First-principles data

PBEsol predicts that NiFe (space group R-3m) (+1.5% biaxial strain in the (0001) plane) has a density of states within about 0.2 eV of the Fermi energy of 0.914 states/eV per atom, a ⟨vF⟩ of 3.398 10⁵ m/s, a spin polarization around the Fermi energy of -57.30 %, a maximum local spin moment of 2.457 μB and an average of the two in-plane principal stresses (tension taken as positive) of 5.854 GPa. Measurements on unstrained Fe0.5Ni0.5 (alloy, Fm-3m) find an ordered moment of 2.54 μB (single crystal, for Fe, 300 K, disordered, neutron scattering). HSE03 gives K5NaS3 (space group P-62m) (on the lattice of K5NaSe3) a theoretical minimum direct band gap of 1.860 eV. PBE+D3(BJ) gives a 2D slab of ordered Mg0.5Cd0.5Cl2 (remark: doubtful; without LO-TO splitting) a highest phonon wavenumber at q = 0 (without LO–TO splitting) of 378 1/cm. PBEsol gives ordered In0.75Al0.25Sb (space group Cm) (+3% biaxial strain in the (010) plane) a theoretical bandgap of 0.00 eV. LDA predicts that orthorhombic perovskite BaPbO3 (-1.5% uniaxial strain along [100]) (remark: doubtful) has a directionally averaged hole effective mass (harmonic mean) of 1.536 m_0. r2SCAN gives Ba3CrMn2O9 (space group R3m) a net magnetization of 0.13 μB per atom. PET-OMat-S (machine-learned potential) gives Li16Nb2N8O (space group R-3) (-0.75% biaxial strain in the (11-20) plane) a strain-induced change in total energy of 0.576 meV per atom and an average of the two in-plane principal stresses (tension taken as positive) of -1.296 GPa. PBE predicts that YFeNi4C8 (space group F-43m) (on the lattice of YFeNi4O8) has a density of states within about 0.4 eV of the Fermi energy of 0.459 states/eV per atom. r2SCAN gives La2ScAlO6 (space group P4/mmm) a cell volume per atom of 12.0 Å³ per atom. PBE predicts that Sr2CaCl6 (space group I4/mmm) (remark: without LO-TO splitting) has a highest phonon wavenumber at q = 0 (without LO–TO splitting) of 269 1/cm. PBE predicts that ordered BaZr0.5Ti0.5O3 (space group P4/mmm) (at 5 GPa) has a lattice parameter a of 4.111 Å, a cell length c of 8.153 Å, a ρ of 6.144 g/cm³, a mean nearest-neighbour (NN) spacing of 2.179 Å, a minimum distance from Zr to its nearest neighbors of 2.055 Å and a longest Zr bond length in the first coordination shell of 2.131 Å. LDA (VWN) predicts that 2H-WS2 (space group P63/mmc) (+3% biaxial strain in the (0001) plane, other dimensions held) has a directionally averaged hole effective mass (harmonic mean) of 0.624 m_0. In experiments on WS2 (single layer, P63/mmc), the hole mass is 0.4 m_e (monolayer, film, 110 K, ARPES).